First-principles data

With PBEsol+DMFT, we obtain for As3BiNb4Sc4 (space group Amm2) a largest persistent d-electron local moment in the paramagnet of 0.090 μB, a maximum equal-time d-shell moment of 1.713 μB and a quasi-particle mass in units of the bare band mass of 1.052.
Calculations on a neutral La vacancy in BaLa2Pt (space group R-3m) (28-atom cell) with DFT (r2SCAN) yield a density of states N(E) averaged over approximately E_F ± 0.4 eV of 1.294 states/eV per atom.
Calculations on a (11-20)-oriented surface of Cu3Sr (space group R-3m) (4.2 Å thick) with MACE-MPA-0 (machine-learned potential) yield a specific surface energy of 0.87 J/m^2.
Calculations on Y substituting for Ti in TiCr2 (space group Fd-3m) (1 in 8) with PET-OMat-S (machine-learned potential) yield a substitution energy of 2.01 eV.
Calculations on indium on the aluminum site (In_Al) in Al4Au8Ca (space group C2/m) (site fraction 1/8) with PET-MAD-S 1.6 (machine-learned potential) yield a substitution energy of 0.85 eV.
Calculations on a neutral nickel antisite on the titanium site (Ni_Ti) in HfMoNiTi (space group F-43m) (32-atom supercell) with r2SCAN+rVV10 yield a density of states N(E) averaged over approximately E_F ± 0.4 eV of 0.693 states/eV per atom.
Calculations on Sn2Ge3SeTe4 (space group R3m) with hybrid DFT (HSE06) yield a computed electronic band gap of 0.59 eV.
Calculations on a (001)-oriented surface of NbNi2Pt6 (space group C2/m) (11.5 Å thick) with DFT (r2SCAN) yield an E_vac − E_F of 5.21 eV.
Calculations on carbon on the oxygen site (C_O) (site 3 of 4) in Ba2LaCu3O7 (La-123) (space group P4mm) (site fraction 1/28) with SevenNet-l3i5 (machine-learned potential) yield a substitution energy of 5.51 eV.
With DFT (PBEsol), we obtain for arsenic on the selenium site (As_Se) in BeCu2GeSe4 (space group I-42m) (site fraction 1/16) a density of states N(E) averaged over approximately E_F ± 0.4 eV of 0.248 states/eV per atom.
With hybrid DFT (HSE06), we obtain for a (100)-oriented surface of AlCaPt2Sc (space group I-4m2) (12.5 Å thick) a density of states N(E) averaged over approximately E_F ± 0.2 eV of 0.443 states/eV per atom.
Calculations on Pb2SeTe (space group Pmma) with DFT (LDA) (remark: doubtful: it includes the strain energy of another functional's geometry) yield a mixing energy relative to PbTe and PbSe in the Cmcm structure of 33.44 meV per atom.
Calculations on bismuthinite (bismuth(III) sulfide) (space group Pnma) with r2SCAN+D3(BJ) yield a mean atomic volume of 25.0 Å³ per atom. Experiment gives Bi2S3 (Pnma) a volume of 25.35 Å³/atom (diffraction).
With DFT (PBEsol), we obtain for a neutral copper monovacancy (V_Cu) (site 2 of 2) in Al2CuYb (space group C2/m) (36-atom supercell, elemental reference states) a formation enthalpy of 0.98 eV.
Calculations on a neutral Sc-on-Sn antisite (5-fold site) in Ba2ScPd4Sn3 (space group P-4m2) (30-atom cell, from the pure elements) with DFT (r2SCAN) yield a formation enthalpy of 0.58 eV.
With hybrid DFT (HSE06), we obtain for LaNbO4 (space group Cmc21) a computed min. direct gap of 4.793 eV. Experiment gives LaNbO4 (monoclinic fergusonite, C2/c) a band gap of 4.35 eV (powder, UV-vis diffuse reflectance).
With hybrid DFT (HSE06), we obtain for a (11-20)-oriented surface of In3N5Sc2 (space group R3m) (7.0 Å thick) a computed min. direct gap of 1.865 eV.
With hybrid DFT (HSE06), we obtain for a neutral aluminum monovacancy (V_Al) in Al3CuNiPt3 (space group R3) (32-atom supercell, elemental reference states) (remark: doubtful: it includes the strain energy of another functional's geometry) a formation enthalpy of 3.01 eV.
With DFT (PBEsol), we obtain for F6RbTc (space group R-3m) a mean atomic volume of 16.3 Å³ per atom.
With MACE-MPA-0 (machine-learned potential), we obtain for bismuth on the cadmium site (Bi_Cd) in CdO5Zn4 (space group I-4m2) (site fraction 1/5) a substitution energy of 0.86 eV.
Calculations on Al3Co2Ni (space group P4/mmm) with DFT (r2SCAN) yield a lattice constant a of 2.829 Å, a lattice constant c of 8.566 Å, a density of 6.238 g cm⁻³, a mean nearest-neighbor separation of 2.452 Å and a min. internuclear distance of 2.447 Å.
With DFT (PBEsol), we obtain for silicon on the antimony site (Si_Sb) in AsHgSb (space group P3m1) (site fraction 1/9) a substitution energy of 0.25 eV.
Calculations on Cd2SSe4Zn3 (space group C2) with r2SCAN+D4 yield a harmonic mean of the directional hole effective masses of 0.284 mₑ.
Calculations on HO2Tb (space group P21/m) with HSEsol yield a total magnetic moment per atom of 1.50 μB/atom.